DFT results

Calculations on KDP-type ADA with PBE+D3 yield an optical dielectric constant of 2.59.
Calculations on hcp Ru in P63/mmc with vdW-DF2 yield a longitudinal velocity of sound of 6.34 km/s, a transverse elastic wave velocity of 3.69 km/s and a Debye temp. of 496 K. In experiments on Ru (P63/mmc), the longitudinal speed of sound is 6530 m/s (hcp, 293 K), the transverse speed of sound is 3668 m/s (polycrystal, 293 K) and the Debye temperature is 600 K (0 K).
Calculations on orthorhombic HfAu₃ in Pmmn, no. 59 with r2SCAN+D4 yield a cell parameter a of 4.811 Å, a lattice parameter b of 6.037 Å and a unit-cell edge length c of 4.905 Å.
Calculations on γ-TiAl in P4/mmm with r2SCAN yield a polycrystalline shear modulus G of 76.3 GPa, a polycrystalline Young's modulus E of 187 GPa, a ν (polycrystalline) of 0.228, an elastic modulus C11 of 207 GPa, an elastic modulus C12 of 62.7 GPa and an elastic modulus C13 of 81.4 GPa. Measurements on TiAl (L1_0, P4/mmm) find a Young's modulus of 173 GPa (298 K). Measurements on TiAl (γ, P4/mmm) find a shear modulus of 75.7 GPa (298 K) and a Poisson's ratio of 0.238.
Calculations on cubic caesium calcium chloride with r2SCAN+D4 yield a formation enthalpy of -2.66 eV per atom.
Calculations on schreibersite (triiron phosphide) with LAK yield a mean atomic volume of 12.6 Å3/atom.
With HSE06+D3, we obtain for hexagonal pentatitanium trisilicide in P6₃/mcm, no. 193 a magnetic moment of 0.00 μB/atom.
Calculations on LiOH in P4/nmm with r2SCAN yield a mean atomic volume of 8.8 Å3/atom. In experiments on it, the volume is 9.08 Å³/atom (diffraction).